Calculated properties

| Compound | Space group | System | observed | Theory | Remark | Result |
|---|---|---|---|---|---|---|
| In₄SSe₃ | #156 | - | - | HSE | - | theoretical energy band gap 0.95 eV |
| C₅Si₄Sn | #119 | at p = 15 GPa | - | GFN1-xTB (tight binding) | - | theoretical Eg^dir 2.087 eV |
| Ba2YInSe5 | Cmc21 | - | volume = 29.37 Å³/atom (153 K, diffraction) | GGA-PBEsol | - | V/N 29.0 Å^3/atom |
| hafnium titanate (HfTiO₄) | #11 | - | - | GGA-PBEsol | - | CBM effective mass 1.73 m₀ |
| niobium monocarbide (NbC) | #187 | - | - | GGA-PBE | - | average DOS within approximately ±0.2 eV of the Fermi level 0.796 states/eV per atom |
| rhodium metal (Rh) | - | - | a = 3.8 Å (fcc), density = 12.4 g/cm³ (fcc, 298 K) | GGA-PBEsol | - | lattice parameter a 3.780 angstrom; crystallographic density Dx 12.66 g cm⁻³; mean nearest-neighbor separation 2.673 angstrom; d_min(Rh–first shell) 2.673 angstrom; longest Rh–neighbour distance in the first coordination sphere 2.673 angstrom |
| Rb2PbSnIBr5 | Pmmm | - | - | GGA-PBEsol | - | CBM effective mass 0.13 m₀ |
| GaIn₃N₄ | #8 | under biaxial strain of +1.2% in the (001) plane | - | GGA-PBE | - | longest In–neighbour distance in the first coordination sphere 2.229 angstrom; εzz (z normal to the (001) plane) -1.060 % |
| PtS₄Sn | #12 | - | - | GW (G₀W₀@PBE) | - | theoretical energy band gap 1.38 eV |
| InLiO | #123 | - | - | DFT-LDA | - | heat of formation -1.36 eV/atom |
| S₃SeSnZr | #156 | - | - | PBE+D3(BJ) | - | V/N 22.7 Å^3/atom |
| mercury ferrite (HgFe₂O₄) | #141 | - | - | r²SCAN | - | magnetic moment per atom 0.00 μB per atom |
| trigonal barium disilicide | #164 | under biaxial strain of -4.5% in the (0001) plane | BaSi2 (orthorhombic, Pnma): highest zone-centre phonon = 486 cm⁻¹ (film, Raman microscopy) | PET-MAD-S 1.6 (machine-learned potential) | without LO-TO splitting | top zone-centre optical mode 488 1/cm |
| NaNdO2 | I41/amd | on the lattice of NaGdO2 | - | MACE-MPA-0 (machine-learned potential) | without LO-TO splitting | top zone-centre optical mode 402 1/cm |
| KLaO₆Ru₂ | #123 | - | - | HSEsol | doubtful | maximum local spin moment 1.393 Bohr magnetons |
| BaSrTi2O6 | Cm | -2% biaxial strain in the (001) plane | - | GGA-PBEsol | - | V/N 12.1 Å^3/atom |